DFT results

1. monoclinic ordered Ge0.75Si0.25O2 (space group P2), +1% biaxial (001) strain at constant perpendicular cell length: PBE electron effective mass m* 0.23 m₀
2. hexagonal TaCo3 (space group P63/mmc), at 5 gigapascals: MACE-MPA-0 (machine-learned potential) V/N 12 Å^3/atom [measured: TaCo3 (Pm-3m) at ambient pressure: volume = 12.36 Å³/atom (diffraction)]
3. orthorhombic PdNiSi2 (space group Pmc21), (100) biaxial strain, ε = -3%: PBE largest Pd–ligand distance in the first coordination shell 2.784 Å, lattice strain Δd/d0 of the (100) planes 4.003 %
4. monoclinic Tl2Y2S3O (space group Pm), +2% biaxial (001) strain at constant perpendicular cell length: PBE hole conductivity effective mass (directional harmonic mean) 0.471 m₀, E_strain 7.037 meV atom⁻¹, mean biaxial stress (tension positive) 2.165 GPa
5. tetragonal TiTlAlAs2 (space group P-4m2): PET-OMat-S (machine-learned potential) (remark: without LO-TO splitting) highest phonon wavenumber at q = 0 (without LO–TO splitting) 316 cm⁻¹
6. Ag2Cu2OS (space group Cmm2), -2% uniaxial strain along [100]: B3LYP calculated lowest direct band-gap energy E_dir 2.192 eV
7. trigonal ScGe2InTe5 (space group P3m1), at 4 gigapascals: optB88-vdW DOS within ~0.2 eV of EF 0.415 states/eV per atom
8. PbO, isolated sheet: HSE06 IP 5.3 eV
9. orthorhombic ordered InTe0.25Se0.5S0.25 (space group Fmm2): r²SCAN cell parameter a 6.838 Å, cell length b 11.66 Å, c-axis length 11.68 Å, mass density 5.542 g/cm³, mean NN distance 2.799 Å, distance from indium to the closest atom in its first coordination shell 2.495 Å
10. monoclinic HfNb2MoN4 (space group P2/m): LAK DOS within ~0.2 eV of EF 0.245 states/eV per atom
11. tetragonal CsSn2PCl6 (space group P4/mmm): PBEsol calculated electronic band gap 0.0 eV
12. tetragonal Cd3Se2Te (space group I4/mmm): PBEsol V/N 24 Å^3/atom